Calculated properties

crystal & space group & case & experimental value & functional & remark & result \\
\hline
HfZrVN3 & P3m1 & (11-20) surface, 7.9 Å film & - & DFT (PBE) & doubtful & surface energy σ 2.34 J/m² \\
CaZn2Sb2(11-20) surface & P-3m1, No. 164 & 6.6 Å film & - & PET-OMat-S (machine-learned potential) & - & surface energy σ 0.43 J/m² \\
Heusler VMn2Al & Fm-3m, No. 225 & substitutional indium on the aluminum site, 1 in 8 & - & AM05 & doubtful: it includes the strain energy of another functional's geometry & ΔE_sub 1.82 eV \\
InBP2 & R3m, No. 160 & - & - & DFT (PBE) & doubtful: the gap is so narrow that the bands may be crossed or inverted & theoretical band-gap energy 0.02 eV \\
TaNbWCo9 & R3m, No. 160 & - & - & RPBE & doubtful: it includes the strain energy of another functional's geometry & formation energy -0.10 eV/atom \\
HfZrO4 & P-4m2 & F substituting for O (next to 2 Zr), 12.5% F & - & DFT (PBE) & - & cell length c 5.207 Å; average nearest-neighbor distance at the 2-coordinate dopant site 2.286 Å; ΔV_atom/V_atom 1.645 % \\
LaCoNi4 & Cmmm, No. 65 & - & - & DFT (PBEsol) & - & average distance from Co to its 6 nearest neighbors 2.406 Å \\
SnSi5(010) surface & Imm2, No. 44 & 17.8 Å film, hydrogen-capped & - & r²SCAN+rVV10 & - & electron affinity (EA) 3.70 eV \\
GaP & R-3m, No. 166 & under +0.75% of biaxial strain in the (0001) plane & - & DFT (PBEsol) & - & lattice constant a 3.856 Å; cell length c 19.02 Å \\
HgLiTe & Pnma, No. 62 & - & - & DFT (PBE) & - & volume 24.2 Å3/atom \\
Co2PtPdSi4 & Pm, No. 6 & neutral antisite platinum on the cobalt sublattice (next to 2 Co, 2 Pd and 6 Si), 32-atom cell, from the pure elements & - & DFT (PBE) & doubtful: it includes the strain energy of another functional's geometry & formation energy -0.06 eV \\
MoO3-II & P21/m & W substituting for Mo, 1 in 8 & - & rev-vdW-DF2 & - & lattice constant a 3.886 Å; lattice constant b 3.711 Å; cell length c 7.268 Å; average nearest-neighbor distance at the 4-coordinate dopant site 1.853 Å; ΔV_atom/V_atom -0.105 % \\
GeSSe & P3m1, No. 156 & freestanding sheet, 3 layers & - & SCAN & doubtful: the smearing may have much effect on the result & ionization potential 5.61 eV \\
InAl2P3 & P3m1, No. 156 & - & - & HSEsol & - & theoretical lowest direct bandgap 2.532 eV \\
Mo3S4SeTe & Cm, No. 8 & freestanding sheet, 3 layers & - & r²SCAN+rVV10 & doubtful & electron affinity (EA) 3.89 eV \\
Mn2Fe3 & C2/m, No. 12 & - & - & DFT (PBEsol) & - & volume 10.7 Å3/atom \\
Na2PtH4 & I4/mmm, No. 139 & - & volume = 13.49 Å³/atom (diffraction) & DFT (PBE) & - & volume 13.3 Å3/atom \\
Ga & Cmce & (010) surface, 7.6 Å film & Ga (Cmce): mean surface energy = 0.77 J/m² (293 K) & r²SCAN+D3(BJ) & doubtful: it includes the strain energy of another functional's geometry & surface energy σ 1.16 J/m² \\
HfPtS2Se2 & Pm & sheet, 2 layers & - & DFT (r2SCAN) & doubtful & ionization potential 6.09 eV \\
BiSbSeTe2 & R3m, No. 160 & freestanding sheet, 1 layer & - & revPBE+D3(BJ) & - & electron affinity (EA) 4.25 eV \\
Pd & Fm-3m, No. 225 & - & - & r²SCAN+rVV10 & doubtful & average DOS within approximately ±0.4 eV of the Fermi level 1.520 states/eV per atom \\
In6Se5S & Cm, No. 8 & - & - & PBE+D3(BJ) & - & formation energy -0.50 eV/atom \\
YCI & - & freestanding sheet & - & revPBE & - & average DOS within approximately ±0.4 eV of the Fermi level 0.241 states/eV per atom \\
GeS & R3m & neutral S vacancy, 32-atom cell, S-rich & - & PET-OMAD-S (machine-learned potential) & - & formation energy 1.79 eV \\